DFT results

| crystal | symmetry | case | observed | theory | computed minimum direct band gap [eV] |
|---|---|---|---|---|---|
| fluorite cadmium fluoride | #225 | - | smallest direct gap = 8.7 eV | PBE+D3 | 3.526 |
| LaLuAl2O6 | #121 | - | - | PBE0@PBE | 6.330 |
| RbAuSe | Cmcm | +1.5% biaxial strain in the (001) plane | - | HSE06@PBE | 2.878 |
| Mg2SSe | #115 | +3.6% biaxial strain in (001), no Poisson relaxation | - | r2SCAN | 3.240 |
| Bi3SbTe6 | #6 | +4.5% (001) biaxial strain | - | HSEsol | 0.206 |
| Hg2P3Cl | #15 | under uniaxial strain of -0.8% in the [100] direction | - | HSE06@PBE | 2.262 |
| 6H-zinc selenide | - | P63mc before relaxation | ZnSe (F-43m): band gap = 2.8 eV (bulk) | HSE06@PBE | 2.394 |
| W3MoSe8 | #25 | - | - | GFN1-xTB (tight binding) | 1.413 |